* GeO$_{4}$Si in No. 65: PBEsol cell volume per atom 8.6 Å3/atom
* Ti$_{2}$WMoAl$_{12}$ intermetallic in No. 139: PET-MAD-S 1.6 (machine-learned potential) cell volume per atom 15.1 Å3/atom
* HfZrCl$_{8}$ (hafnium zirconium chloride) in No. 3, ε$_{biax}$ = +2% in the (100) plane: LDA cell volume per atom 25.0 Å3/atom
* CsRbPtCl$_{6}$ (cesium rubidium platinum chloride) in No. 216, at 4 gigapascals: PBEsol cell volume per atom 23.7 Å3/atom
* ZnCdGaAl3O8 in R3m, -1.5% biaxial strain in the (0001) plane: MACE-MPA-0 (machine-learned potential) cell volume per atom 10.3 Å3/atom
* ZrWO$_{5}$ (zirconium tungsten oxide) in No. 5, Amm2-type ordering: r²SCAN+rVV10 cell volume per atom 14.2 Å3/atom
* HfCoNiSi$_{2}$ (hafnium cobalt nickel silicide) in No. 119, ε$_{biax}$ = -2.4% in the (001) plane: PET-MAD-S 1.6 (machine-learned potential) cell volume per atom 12.8 Å3/atom
* In$_{6}$SSe$_{4}$Te in No. 8, ε$_{biax}$ = -2.4% in the (001) plane: SevenNet-l3i5+D3(BJ) (machine-learned potential) cell volume per atom 27.1 Å3/atom
* CHf$_{2}$N in No. 166: MACE-MPA-0 (machine-learned potential) cell volume per atom 12.1 Å3/atom
* Ru$_{2}$NiAl$_{3}$ intermetallic in No. 65: SevenNet-l3i5 (machine-learned potential) cell volume per atom 13.2 Å3/atom
* GeO$_{6}$Si$_{2}$ in No. 21, uniaxial strain ∥ [100]: +1%: PET-OMat-S+D3(BJ) (machine-learned potential) cell volume per atom 14.7 Å3/atom
* PtCu intermetallic in No. 65, at 12 gigapascals: PBEsol cell volume per atom 13.0 Å3/atom
* Ge$_{3}$PtSe$_{3}$Te in No. 123, uniaxial strain ∥ [110]: -2%: r²SCAN cell volume per atom 21.4 Å3/atom
* AgO (argentic oxide) in No. 131, ε$_{biax}$ = +0.8% in the (001) plane: PET-OMAD-S (machine-learned potential) cell volume per atom 14.3 Å3/atom; vs experiment: unstrained AgO (C2/c): volume 13.33 Å³/atom (diffraction)
* Sc3InGaN5 in Cm, -1.2% biaxial strain in the (001) plane: PET-OMat-S (machine-learned potential) cell volume per atom 11.4 Å3/atom
* CoCu intermetallic in No. 166, uniaxial strain ∥ [11$\bar{2}$0]: +0.75%: PBE cell volume per atom 11.5 Å3/atom